In the lab, Cu2GeS3 (Cc) at ambient pressure shows a band gap of 1.65 eV (powder, 295 K, quantum-efficiency edge). Calculations on orthorhombic Cu₂GeS₃ (copper germanium sulfide) (Imm2, No. 44) (at p = 5 GPa) with HSE06 yield a theoretical bandgap of 0.8 eV.

Calculations on monoclinic C₇H₉N (C2/c, No. 15) with HSE06+D3 yield a theoretical bandgap of 4.9 eV.

Calculations on cubic BaCaTaNbO₆ (F-43m, No. 216) (+2% uniaxial deformation along [001]) with HSE06 yield a theoretical bandgap of 0.0 eV.

Experimentally, Mn2B (phase not stated) has a band gap of 0 eV (a metal, no gap). With WC, we obtain for orthorhombic Mn₂B (dimanganese boride) (Fddd, No. 70) a theoretical bandgap of 0.0 eV.

With HSE06+D3(BJ), we obtain for triclinic C₄N₅Se₃ (P-1, No. 2) a theoretical bandgap of 0.0 eV.

With PBEsol, we obtain for orthorhombic MnPd₁₁ (Immm, No. 71) (-1.6% isotropic strain within the (001) plane) (remark: not the ground state) a theoretical bandgap of 0.0 eV.

With HSE06, we obtain for tetragonal Au₂NiSn (P4/nmm, No. 129) (remark: doubtful: it relaxed to a cell whose proportions differ from the given one's by over 8%) a theoretical bandgap of 0.0 eV.

Calculations on tetragonal Ti₂FeIr₂CuGa₂ (P-4m2, No. 115) (-1% isotropic strain within the (001) plane) with BEEF-vdW yield a theoretical bandgap of 0.0 eV.

Calculations on Cs2LiFeCl6 (Fm-3m) with HSE06 (remark: not the ground state) yield a theoretical bandgap of 2.9 eV.

Calculations on Zr10CrW (P-1) (+1.6% biaxial strain in the (001) plane) with HSE06 yield a theoretical bandgap of 0.0 eV.

Calculations on Al4Si2SeS (C2) with HSE06 yield a theoretical bandgap of 1.7 eV.

Calculations on triclinic C₁₀H₁₂N₂ (P-1, No. 2) with r2SCAN+rVV10 yield a theoretical bandgap of 3.1 eV.